{"formula": "SiSn", "sg": "Imm2", "xc": "GGA-PBEsol", "shear modulus (Hill average) [GPa]": 34.75, "Young's modulus (Hill average) [GPa]": 87.44, "Poisson's ratio (Hill average)": 0.258, "Vickers hardness (empirical estimate) [GPa]": 5.247, "longitudinal speed of sound in a polycrystal [km/s]": 4.839, "transverse speed of sound in a polycrystal [km/s]": 2.763}
{"formula": "PbCaTiZrO₆", "sg": "F4̄3m", "xc": "TPSS", "calculated smallest direct gap [eV]": 2.604}
{"formula": "body-centered cubic rubidium", "case": "uniaxial [001] strain of +3%", "xc": "r2SCAN+D3(BJ)", "volume [Å³ per atom]": 92.2, "lab value": "unstrained Rb (Im-3m): volume = 88.70 Å³/atom (90 K, diffraction)"}
{"formula": "Ge₂SiN₄", "sg": "I4̄2d", "case": "uniaxial [100] strain of +3%", "xc": "GGA-PBE", "lattice constant c [Å]": 6.592, "density [g/cm³]": 4.925, "mean distance to the nearest neighbour [Å]": 1.787, "shortest distance from Ge to its first shell of neighbours [Å]": 1.867, "longest distance from Ge to its first shell of neighbours [Å]": 1.875, "mean transverse strain [%]": -1.051}
{"formula": "Cs₄SrNi₃F₁₂", "sg": "R3̄m", "xc": "r²SCAN", "largest spin moment on one atom [μB]": 1.760}
{"formula": "ordered Ga₀.₅Al₀.₅P", "sg": "P3m1", "case": "uniaxial [112̄0] strain of +1.5%, laterally clamped", "xc": "optB88-vdW", "remark": "doubtful", "mean electron effective mass [electron masses]": 0.38}
{"formula": "lead(II) oxide", "case": "two-dimensional crystal", "xc": "GGA-PBEsol", "mean distance to the nearest neighbour [Å]": 2.318, "height between the outermost atoms [Å]": 2.397, "lattice constant a [Å]": 3.969, "mean distance from the Pb site to its 4 nearest neighbours [Å]": 2.318}
{"formula": "ordered Sn₀.₁₂₅Ge₀.₁₂₅Si₀.₇₅", "sg": "P4̄2m", "xc": "GGA-PBE", "volume [Å³ per atom]": 22.5}
{"formula": "GdYH2O4", "sg": "Pm", "xc": "MACE-MPA-0 (machine-learned potential)", "volume [Å³ per atom]": 11.7}
{"formula": "TaTiS2Se2", "sg": "P3m1", "xc": "LDA", "remark": "doubtful: it includes the strain energy of another functional's geometry", "formation energy [eV per atom]": -1.09}
{"formula": "Mn₃PtTe₄", "sg": "C2/m", "case": "ferromagnetic order", "xc": "WC", "net magnetic moment [μB per atom]": 1.28}
{"formula": "ordered Sn₀.₅Si₂Ge₁.₅C", "sg": "Cm", "case": "(001) in-plane biaxial strain of +1%", "xc": "GGA-PBEsol", "density of states within about 0.2 eV of the Fermi level [states/eV per atom]": 0.071, "energy relative to the unstrained cell [meV/atom]": 2.169, "mean in-plane stress, positive in tension [GPa]": 1.984}
{"formula": "Mn3Co6Ga2Sn", "sg": "P-3m1", "xc": "MACE-MPA-0 (machine-learned potential)", "elastic constant C44 [GPa]": 72.62}
{"formula": "ThCr2Si2-type LaPd₂As₂", "xc": "LDA", "lowest optical phonon at the zone centre (negative if imaginary) [cm⁻¹]": 35.20}
{"formula": "Zr₆AlSb", "sg": "C2/m", "case": "(001) in-plane biaxial strain of -1%", "xc": "GGA-PBEsol", "longest distance from Sb to its first shell of neighbours [Å]": 3.196, "strain normal to the (001) plane [%]": 1.365}
{"formula": "ZrTaNbN₃", "sg": "C2/c", "case": "uniaxial [001] strain of -0.5%", "xc": "GGA-PBE", "volume [Å³ per atom]": 11.2}
{"formula": "Fe₉PtNi₂", "sg": "P4/mmm", "xc": "GGA-PBEsol", "volume [Å³ per atom]": 11.6}
{"formula": "TaPtSi", "sg": "F4̄3m", "xc": "MS2", "density of states within about 0.2 eV of the Fermi level [states/eV per atom]": 1.124, "mean Fermi velocity [10⁵ m/s]": 2.805}
{"formula": "WSSe", "sg": "P-3m1", "case": "+1.5% biaxial strain in the (0001) plane", "xc": "GFN1-xTB (tight binding)", "energy relative to the unstrained cell [meV/atom]": 5.330, "mean in-plane stress, positive in tension [GPa]": 3.093}
{"formula": "InSbS₃", "sg": "C2/m", "xc": "PBE+D3(BJ)", "mean distance from the In site to its 5 nearest neighbours [Å]": 2.590}
{"formula": "ordered W₀.₅Mo₀.₅O₃", "sg": "P2₁", "xc": "GGA-PBEsol", "volume [Å³ per atom]": 13.9}
{"formula": "ordered Mg₀.₂₅Cd₀.₂₅Zn₀.₅O", "sg": "P3m1", "case": "uniaxial [112̄0] strain of +1%", "xc": "GGA-PBE", "mean transverse strain [%]": -0.346}
{"formula": "wurtzite magnesium selenide", "xc": "GGA-PBE", "bulk modulus [GPa]": 45, "lab value": "MgSe (Fm-3m): bulk modulus = 62.8 GPa (powder, energy-dispersive X-ray diffraction under pressure)"}
{"formula": "Pb₃HfF₁₀", "sg": "Pmmm", "xc": "GGA-PBE", "formation energy [eV per atom]": -2.80}